DFT results

a calculation of Ce³⁺'s light (PBEsol ΔSCF and a learned potential's force constants) gives Ba₂Ca(BO₃)₂ (C2/m, No. 12) a spectral width of each of the two Ce³⁺ luminescence bands at T = 300 K of 298 meV.